DFT results

| Formula | Symmetry | Method | Remark | Result | observed |
|---|---|---|---|---|---|
| molybdic oxide | P2₁2₁2₁ | r2SCAN+U | - | bulk modulus 74 GPa | - |
| t-elemental selenium | - | r2SCAN+rVV10 | - | energy of formation 0.0 eV/atom | Se (amorphous, vitreous): formation enthalpy 5 kJ/mol (298 K) |
| indium antimonate | I4₁md | r2SCAN+rVV10 | - | density 6.83 g/cm³; energy above competing phases 39 meV/atom; cohesive energy 4.56 eV/atom | InSbO4 (tetragonal, P42/mnm): density 6.89 g/cm³ (calculated from lattice parameters) |
| LiInSn₂Sb₄ | I4̄2m | r2SCAN+rVV10 | - | calculated band gap 0.1 eV | - |
| NaSr₂BiTe(001) | P4/nmm | r2SCAN+rVV10 | - | surface energy 0.4 J/m2 | - |
| Sm₃Sc(HO₂)(SeO₄)₄(OH)₃·4H₂O | P1 | HSE06 | 4f levels left out | calculated band gap 4.8 eV | - |
| KRhSb | P4/nmm | r2SCAN+rVV10 | - | volume 26 Å³/atom | - |
| Ca3WO6 | Ia-3 | r2SCAN | - | volume 14 Å³/atom | Ca3WO6 (P21/c): volume 12.91 Å³/atom (diffraction) |